Q: What does DD-r2SCANH with spin-orbit coupling give for Na4OI2 (space group I4/mmm)?
A: The theoretical band gap is 5.2 eV.

Task: estimate the HSE06 result for K2Mn2AsP (space group P4mm).
Answer: theoretical band gap 1.9 eV

Task: estimate the r2SCAN result for SrRh2B2 (space group I4/mmm).
Answer: theoretical band gap 0.0 eV

Measurements on RbCaF3 (Pm-3m) find a band gap of 10.9 eV.
Task: estimate the HSE06 result for cubic rubidium calcium fluoride.
Answer: theoretical band gap 8.8 eV

Task: estimate the GW (G0W0 from r2SCAN) result for MgLiH3 (space group Pna2_1).
Answer: theoretical band gap 6.3 eV

Task: estimate the HSE06 result for MgBaGe (space group Pnma).
Answer: theoretical band gap 0.3 eV

Q: What does HSE06 give for (H3O)PbI3 (space group R3c)?
A: The theoretical band gap is 2.7 eV.

Task: estimate the HSE06 result for Rb2Li2TiS4 (space group C222).
Answer: theoretical band gap 3.5 eV

Task: estimate the PBE result for InZr3 (space group I4/mmm).
Answer: theoretical band gap 0.0 eV

In experiments on BaCuSF (P4/nmm), the band gap is 3.2 eV (optical measurement).
Q: What does an optimally tuned hybrid with spin-orbit coupling give for BaCuSF (space group P4/nmm)?
A: The theoretical band gap is 3.2 eV.

Q: What does r2SCAN+rVV10 give for CrNa2Se2 (space group Ibam)?
A: The theoretical band gap is 0.6 eV.

Q: What does HSE06 give for Na2KHS2 (space group P6_3mc)?
A: The theoretical band gap is 3.5 eV.

Q: What does HSE06 give for Na2PtO3 (space group C2/m)?
A: The theoretical band gap is 3.2 eV.

Q: What does HSE06 give for NaBeF3 (space group Cc)?
A: The theoretical band gap is 9.5 eV.

Task: estimate the r2SCAN+rVV10 result for WSiSe4 (space group Pca2_1).
Answer: theoretical band gap 1.7 eV

Q: What does HSE06 give for lithium fluoroborate (space group I4_1/amd)?
A: The theoretical band gap is 11.6 eV.